NaCl-type cadmium selenide by HSE (remark: doubtful) => calculated band gap 0.4 eV; vs expt.: CdSe (hexagonal (α)): band gap 1.7 eV (direct)
cesium bismuth sulfide CsBiS₂ [R3m, rhombohedral] by r2SCAN+rVV10 => calculated band gap 1.5 eV; vs expt.: CsBiS2 (β, CsSbS2 type, P21/c): band gap 1.43 eV
ordered GaAs₀.₂₅P₀.₂₅Sb₀.₅ [C2/m, monoclinic], periodic 1/1 multilayer by r²SCAN => calculated band gap 0.0 eV
BaTiS3 [Pm-3m] by PBEsol+DMFT => calculated band gap 0.0 eV; vs expt.: BaTiS3 (hexagonal, P63cm): band gap 0.3 eV (approximate value)
Zr₂NbVC₂N₂ [Pmm2, orthorhombic], periodic 1/1 multilayer by HSE => calculated band gap 0.0 eV
α-silver aluminate by GGA-PBEsol => calculated band gap 1.5 eV; vs expt.: band gap 3.2 eV (3-layer polytype, powder, diffuse reflectance)
CuRuAl₂ intermetallic [P4/mmm, tetragonal], periodic 4/4 multilayer by MN15-L => calculated band gap 0.0 eV
Ir4GaSn2Pb [P-6m2], 2 + 2 superlattice by vdW-DF-cx => calculated band gap 0.0 eV
Y₂CrFeIn intermetallic [Pmmm, orthorhombic], periodic 1/1 multilayer by HSE => calculated band gap 0.0 eV
delafossite cuprous aluminate [R3̄m, rhombohedral] by M11 => calculated band gap 9.7 eV
cesium palladium bismuth antimonide Cs₂PdBiSb [C2/m, monoclinic], periodic 2/2 multilayer by HSE => calculated band gap 1.2 eV
Hf₄V intermetallic [C2/m, monoclinic] by HSE => calculated band gap 0.0 eV